As measured, CdSe (P63mc) at ambient pressure has a volume of 28.05 Å³/atom (diffraction). We ran PBEsol on wurtzite CdSe (space group P63mc) (at 4 GPa) and found that its volume is 26.5 Å³ per atom.

When Cu2CdSnS4 (space group I-4) is calculated with CHGNet 0.3.0 (machine-learned potential), the volume is 21.7 Å³ per atom.

We ran MACE-MPA-0 (machine-learned potential) on CdCuO2 (space group I-42d, No. 122) and found that its volume is 14.2 Å³ per atom.

We ran r2SCAN on GaAlN2 (space group P4/nmm, No. 129) (at 5 GPa) and found that its volume is 8.7 Å³ per atom.

We ran r2SCAN on ZrMoZn4 (space group F-43m) (+0.5% biaxial strain in the (111) plane) and found that its volume is 15.0 Å³ per atom.

We ran PET-OMAD-S (machine-learned potential) on Sr3CaHg8 (space group Cm) and found that its volume is 26.5 Å³ per atom.

Experiment gives Zr2Ag (I4/mmm) a volume of 21.08 Å³/atom (diffraction). We ran PBEsol on Zr2Ag (space group Immm, No. 71) and found that its volume is 20.6 Å³ per atom.

When Cu2CoCrO4 (space group C2/m, No. 12) (+2.4% biaxial strain in the (001) plane) is calculated with PET-OMat-S (machine-learned potential), the volume is 11.2 Å³ per atom.

We ran r2SCAN+rVV10 on NiAu2Zn (space group Pmmm) and found that its volume is 14.5 Å³ per atom.

We ran r2SCAN on Pd2ZnAl (space group P4/mmm) and found that its volume is 14.1 Å³ per atom.

We ran PBEsol on In4AlN5 (space group R3m, No. 160) (-4.5% uniaxial strain along [1-100]) and found that its volume is 14.2 Å³ per atom.

When Ta3Rh (space group Pm-3n, No. 223) is calculated with PBEsol, the volume is 16.7 Å³ per atom.